Within optB86b-vdW, C14 Laves phase NbFe2 is found to have a magnetic moment of 0.14 Bohr magnetons per atom.
orthorhombic Bi6Cu3S10I [Pnma, orthorhombic] was studied in SCAN, where its a-axis lattice constant equals 17.589 Å, its lattice parameter b equals 3.993 Å and its length of lattice vector c equals 27.388 Å. Measurements on it find a = 17.476, b = 4.008, c = 27.391 Å (296 K, diffraction, on the paper's own axes).